DFT results

SevenNet-0+D3(BJ) (machine-learned potential) predicts that Sr2TiHfO6 (I4/m, tetragonal) has a formation energy from the elements of -3.39 eV atom⁻¹.
PBE+U gives pseudobrookite ferric titanate a calculated bandgap of 2.20 eV. Measurements on Fe2TiO5 (Cmcm) find a band gap of 2.2 eV (n-type).
PBE+D3(BJ) predicts that phosphorus (Cmce, orthorhombic) ((010) plane strained biaxially by +1%, remaining dimensions unchanged) has a lowest zone-center optical phonon frequency (negative if imaginary) of 92.66 cm^-1.
LDA predicts that Co2Ag2AlAs (P3m1, trigonal) (remark: doubtful: it includes the strain energy of another functional's geometry) has a formation energy from the elements of 0.09 eV atom⁻¹.
SevenNet-0 (machine-learned potential) gives MgCdSi (I-4m2, tetragonal) a formation energy from the elements of 0.25 eV atom⁻¹.
PBEsol gives SnC8Si (P1) a cell volume per atom of 8.1 Å³ per atom.
HSE06@PBE gives LiZnN (F-43m) (+1.6% biaxial strain in the (110) plane, other dimensions held) a calculated direct gap Eg,dir of 1.704 eV. Experiment gives unstrained LiZnN (F-43m) a band gap of 1.98 eV (photoacoustic spectroscopy).
SevenNet-l3i5 (machine-learned potential) predicts that FeCoNi2 (Pmmm, orthorhombic) has a cell volume per atom of 11.0 Å³ per atom.
rev-vdW-DF2 predicts that Ge2Bi2Te5 (R3m, rhombohedral) (+0.75% equibiaxial strain in (0001)) (remark: doubtful: the gap is so narrow that the bands may be inverted) has a harmonic mean of the directional hole effective masses of 0.371 mₑ.
r2SCAN gives SnPbZrNbO6 (Imm2) (+3% uniaxial strain along [100], other dimensions held) a density of electronic states g(E) within roughly 0.2 eV on either side of the Fermi level of 0.256 states/eV per atom, an E_strained − E_unstrained of 6.847 meV atom⁻¹ and a uniaxial stress σ (positive in tension) of 5.541 GPa.
revPBE predicts that CoCu4 (P-1, triclinic) has a magnetic moment per atom of 0.00 Bohr magnetons per atom.
PBE+D3(BJ) gives NaBaLaTeO6 (F-43m, cubic) a calculated bandgap of 2.89 eV.